Calculated properties

PbF2 (space group P41212); r2SCAN+D3(BJ) (remark: doubtful: it includes the strain energy of another functional's geometry); formation enthalpy -2.60 eV atom⁻¹; vs observed: PbF2 (orthorhombic, Pnma): formation enthalpy -664 kJ/mol
Ta2O5 (space group Cmmm); DFT (PBEsol); formation enthalpy -2.89 eV atom⁻¹; vs observed: Ta2O5 (β): formation enthalpy -489 kcal/mol (powder, 298.15 K, combustion bomb calorimetry)
marcasite-type osmium diantimonide; MS2 (remark: doubtful: it includes the strain energy of another functional's geometry); formation enthalpy -0.06 eV atom⁻¹; vs observed: formation enthalpy -22.2 kJ/mol (powder, high-temperature direct synthesis calorimetry)
In3Al4GaAs8 (space group #38); r2SCAN meta-GGA (remark: doubtful: it includes the strain energy of another functional's geometry); formation enthalpy -0.50 eV atom⁻¹